DFT results

formula & symmetry & case & method & remark & result & lab value \\
\hline
InGa$_{2}$AlSb$_{4}$ & Pmm2, No. 25 & - & r²SCAN & - & lattice constant a 4.416 Å; lattice constant b 4.420 Å; lattice constant c 12.50 Å & - \\
SnSiS4 & I-4 & - & HSE & doubtful: it includes the strain energy of another functional's geometry & energy of mixing from SnS2 and SiS2 in the I-42d structure -14.39 meV/atom & - \\
ordered TaBr$_{2.5}$Cl$_{1.5}$ & Cm, No. 8 & - & r2SCAN+SOC & doubtful: it includes the strain energy of another functional's geometry & formation energy -1.31 eV/atom & - \\
SnO2 & R32 & - & optB86b-vdW & doubtful: it includes the strain energy of another functional's geometry & formation energy -1.36 eV/atom & SnO2 (P42/mnm): formation enthalpy -570 kJ/mol, or -1.97 eV/atom \\
ordered CdS$_{0.5}$Te$_{0.5}$ & P3m1, No. 156 & (11$\bar{2}$0) surface plane, 6.5 Å thick film & GGA-PBEsol & - & electron affinity 3.89 eV & - \\
InGa$_{2}$AlO$_{6}$ & Cm, No. 8 & cobalt substituting for gallium (Co$_{\mathrm{Ga}}$) (site 1 of 2), substitution level 1/6 & r²SCAN & - & net spin moment of the cell 4 μB; largest spin moment on one atom 2.766 μB & - \\
CoNiGeSi & P2$_{1}$, No. 4 & (100) surface plane, 9.2 Å thick film & GGA-PBEsol & - & work function 4.80 eV & - \\
Al$_{2}$Au & I4/mcm, No. 140 & neutral aluminum vacancy (V$_{\mathrm{Al}}$), 24-atom host supercell & r²SCAN & - & density of states within about 0.4 eV of the Fermi level 0.343 states/eV per atom & - \\
LaAlO$_{3}$ & Cmcm, No. 63 & - & GGA-PBEsol & - & calculated widest gap near the Fermi level 4.404 eV; calculated gap between filled and empty levels 4.404 eV & LaAlO3 (rhombohedral perovskite, R-3c): band gap 5.5 eV (single crystal, 300 K, VUV optical absorption) \\
PtSnS & P213 & (001) surface, 6.1 Å film & GGA-PBE & - & ionization potential 5.47 eV & - \\
Co2Pt3Ni & C2/m & (100) surface, 13.1 Å film & GGA-PBEsol & - & calculated band gap 0.00 eV & - \\
tetragonal SnO & - & antimony substituting for tin (Sb$_{\mathrm{Sn}}$), substitution level 1/16 & PET-OMat-S (machine-learned potential) & doubtful: it includes the strain energy of another functional's geometry & substitution energy 1.02 eV & - \\
ScAg$_{2}$Al & Fm$\bar{3}$m, No. 225 & - & GGA-PBEsol & - & formation energy -0.38 eV/atom & - \\
GaSb & - & (100) thin film, ~11 Å thick, outermost Sb replaced by Bi & rev-vdW-DF2 & - & calculated band gap 0.00 eV & - \\
VPtNi & Imm2, No. 44 & (010) surface plane, 9.1 Å thick film & GGA-PBE & - & work function 4.55 eV & - \\
Mo$_{3}$TlTe$_{3}$ & P6$_{3}$/m, No. 176 & indium substituting for thallium (In$_{\mathrm{Tl}}$), substitution level 1/4 & TPSS & - & calculated gap between filled and empty levels 0.000 eV & - \\